Calculated properties

Compound & Space group & Case & expt. & Method & Result \\
\hline
TiAuIn & F-43m & - & - & DFT (r2SCAN) & electrons per atom (filled shells, Ti 3d) 2.8; band centre from the valence band top (filled shells, Ti 3d) -1.34 eV; electrons per atom (filled shells, Au 5d) 9.4; band centre from the valence band top (filled shells, Au 5d) -5.38 eV; electrons per atom (filled shells, In 5s) 1.3; band centre from the valence band top (filled shells, In 5s) -5.70 eV \\
Ag2HgBr3Cl & Cm & - & - & r²SCAN+rVV10 & field gradient Vzz (Cl) -5.16 ×10²¹ V/m²; field gradient's asymmetry (Cl) 0.69; quadrupole coupling size (Cl) 10.2 MHz; highest NQR line (Cl) 5.48 MHz \\
Ba2AuSe & Cmcm & - & - & r²SCAN+rVV10 & absorption of a small sphere in water (400 to 700 nm) 10 μm²/μm³; absorption of a small sphere in water (700 to 1350 nm) 18 μm²/μm³ \\
Ba2Pt4AgIn3 & P-4m2 & - & - & DFT (r2SCAN) & interband ε2 (0.5 eV) 66; interband ε2 (0.75 eV) 33; interband ε2 (1 eV) 38; interband ε2 (1.25 eV) 23; interband ε2 (1.5 eV) 19; interband ε2 (2 eV) 11 \\
RaCo2N2 & I4/mcm & - & - & DFT (r2SCAN) & formation energy -0.3 eV/atom \\
SrIr3Cu2 & P6/mmm & - & - & DFT (r2SCAN) & nearest neighbours (Ir–Cu) 2.57 Å; nearest neighbours (Sr–Cu) 3.06 Å \\
Na2GaAlTe4 & I-4 & - & - & r²SCAN+rVV10 & energy above hull 15 meV/atom; cohesive energy 3.13 eV/atom; density 4.12 g/cm³; formation energy with spin-orbit coupling -0.737 eV/atom \\
K2TlNpBr6 & P21/c & - & - & r²SCAN+U & site moments (Np) 3.77 μB \\
CsV(PO4)2 & C2/m & - & - & DFT (r2SCAN) & hole mass (along b) 1.5 m_e; hole mass (normal to the bc plane) 13 m_e; hole mass (along c) 33 m_e \\
Rb2KIrCl6 & P-3m1 & - & - & r²SCAN+rVV10 & electron mass (in the ab plane) 1.0 m_e; electron mass (along c) 9.1 m_e \\
RbAm2Cl6 & P-31m & - & - & r²SCAN+rVV10 & formation energy -2.5 eV/atom \\
RbRa4O5 & C2/m & - & - & DFT (r2SCAN) & states at Fermi level with spin-orbit coupling 0.45 per eV per atom \\
Fe3ZnSb8 & P2/m & 121Sb Mössbauer effect & - & DFT (r2SCAN) & mean isomer shift against InSb -0.87 mm/s \\
Fr2OsO2F4 & C2/m & - & - & DFT (r2SCAN) & formation energy -2.2 eV/atom \\
MgGa2S4 & R-3m & - & - & r²SCAN+rVV10 & bulk over shear modulus 1.77; longitudinal sound speed 4.75 km/s; transverse sound speed 2.70 km/s; mean sound speed 3.00 km/s; Debye temperature 325 K; minimum lattice thermal conductivity 0.75 W/(m K) \\
CaNpCl6 & R-3 & - & - & r²SCAN+rVV10 & effective density of valence states at 300 K 9.8e+20 per cm³; distance to the next valence band of its spin 0.00 eV; distance to the valence top of the other spin 1.04 eV \\
BaAgBi & P-6m2 & - & BaAgBi (P63/mmc): volume = 32.39 Å³/atom (diffraction) & r²SCAN+rVV10 & volume 33 Å³/atom \\
GaAlP2S8 & P222 & - & - & r²SCAN+rVV10 & band centre from the valence band top (filled shells, S 3p) -2.53 eV \\
Y3Pt7Si4 & C2/m & - & - & DFT (r2SCAN) & unscreened plasma energy of free electrons 2.90 eV; least unscreened plasma energy over polarisations 2.36 eV; lowest plasmon 17.48 eV; sunlight absorbed by an opaque piece 48 %; daylight through a 10 nm film 28 %; width of hyperbolic range 0.00 eV \\
SrBi2S4 & Cmcm & - & - & r²SCAN+rVV10 & elastic constant (C44) 20.5 GPa; elastic constant (C55) 21.6 GPa; elastic constant (C66) 45.4 GPa \\
Sr4CaMg2 & R-3m & - & - & DFT (r2SCAN) & field gradient Vzz (Ca) 0.73 ×10²¹ V/m²; field gradient's asymmetry (Ca) 0.00; quadrupole coupling size (Ca) 0.725 MHz; highest NQR line (Ca) 0.155 MHz; field gradient Vzz (Mg) 0.57 ×10²¹ V/m²; field gradient's asymmetry (Mg) 0.00 \\
KVHSe2O7 & P21/m & - & - & r²SCAN+U & energy above hull 0.0 meV/atom; density 3.60 g/cm³ \\
YbB2C & P42/mbc & - & - & DFT (r2SCAN) & resistivity times mean free path along worst axis 64.5 ×10⁻¹⁶ Ω m² \\
Eu3RuO7 & Cmcm & - & - & DFT (r2SCAN) & largest spin moment within a sphere 6.01 μB; best other order less best altermagnet -7.0 meV per magnetic atom \\